DFT results

rev-vdW-DF2 predicts that Sn5S7 in P-3m1 ((0001) in-plane biaxial strain of -1.6%) has an atomic volume of 23.1 Å³/atom.

r2SCAN+rVV10 predicts that TiZrSnS6 in R3 has an atomic volume of 21.9 Å³/atom.

PET-MAD-S 1.6 (machine-learned potential) predicts that MoTi3S6Se2 in C2/m (remark: without LO-TO splitting) has a maximum zone-center phonon frequency (no LO-TO splitting) of 389 1/cm.

HSE06+D3 predicts that C10H6Se2 in P-1 (-1% biaxial strain in the (001) plane) has a theoretical band gap of 3.07 eV.

DFT (PBEsol) gives Mo5VTa2 in I4/mmm a minimum optical phonon frequency ω_min at the Γ point (imaginary modes negative) of 134.3 1/cm.

DFT (PBEsol) predicts that CuIrC4 in Cmmm has an electronic density of states near the Fermi level (within about 0.2 eV) of 0.487 states/eV per atom.

rVV10 gives C6H15N3O7 in P2_1 an atomic volume of 8.5 Å³/atom. Experimentally, C6H15N3O7 (P21) has a volume of 8.83 Å³/atom (293 K, diffraction).

DFT (PBEsol) predicts that Fe9Al2Ge in P-3m1 has an atomic volume of 11.6 Å³/atom.

rVV10 predicts that C16H12O2 in P2_1 has an atomic volume of 9.5 Å³/atom.

r2SCAN meta-GGA predicts that GaAl2In3N5As in Cm (-1% [010] uniaxial strain) has an atomic volume of 14.7 Å³/atom.

r2SCAN meta-GGA gives Ag3GeF7 in R3m (uniaxial strain ∥ [11-20]: +3%, transverse dimensions constant) (remark: doubtful) a directionally averaged hole effective mass (harmonic mean) of 3.553 m_0.

DFT (PBEsol) predicts that CrTaTi4B4 in P3m1 (lattice fixed to that of Ti4TaCrC4) has an electronic density of states near the Fermi level (within about 0.2 eV) of 0.704 states/eV per atom, a spin polarization near the Fermi level of 17.06 % and a largest on-site spin moment of 0.832 Bohr magnetons.

PET-OMat-S (machine-learned potential) gives Cu8Co in I4/mmm an elastic modulus C44 of 82.35 GPa, a Poisson's ratio ν_H in the Hill approximation of 0.339, a polycrystalline longitudinal sound velocity of 4.927 km/s, a shear sound speed (polycrystalline) of 2.430 km/s and a Debye characteristic temperature from elastic data of 357.9 K.

rMS-RPBEl predicts that VMg2O3 in C2/m has a largest on-site spin moment of 2.447 Bohr magnetons.

DFT (PBEsol) predicts that Au2NaPO4 in I-42m has a theoretical band gap of 0.00 eV.

DFT (PBEsol) predicts that Al3BAs4 in Cm has a B_0 of 81 GPa.